{"formula": "trimanganese silicide", "sg": "Pm-3n", "xc": "PBEsol+SOC", "net magnetic moment [μB per atom]": 0.42}
{"formula": "L12 Fe3Ge", "case": "under biaxial strain of -0.8% in the (001) plane", "experiment": "unstrained Fe3Ge (Pm-3m): net moment 1.65 μB/atom (by magnetisation measurements)", "xc": "DFT-PBEsol", "net magnetic moment [μB per atom]": 1.55}
{"formula": "Fe3MnCo4", "sg": "Im-3m", "xc": "DFT (r2SCAN)", "net magnetic moment [μB per atom]": 2.36}
{"formula": "Co6Ti4ScLu", "sg": "I4/mmm", "xc": "rMS-RPBEl", "net magnetic moment [μB per atom]": 0.36}
{"formula": "WVZr2", "sg": "R-3m", "xc": "LDA (VWN)", "net magnetic moment [μB per atom]": 0.00}
{"formula": "Fe5Sn", "sg": "P-3m1", "xc": "hybrid DFT (HSE06)", "net magnetic moment [μB per atom]": 2.37}
{"formula": "GdAlO3", "sg": "R-3c", "xc": "hybrid DFT (HSE06)", "net magnetic moment [μB per atom]": 1.40}
{"formula": "GaCoMg", "sg": "I4mm", "case": "lattice fixed to that of MgRuGa", "xc": "rMGGAC", "net magnetic moment [μB per atom]": 0.50}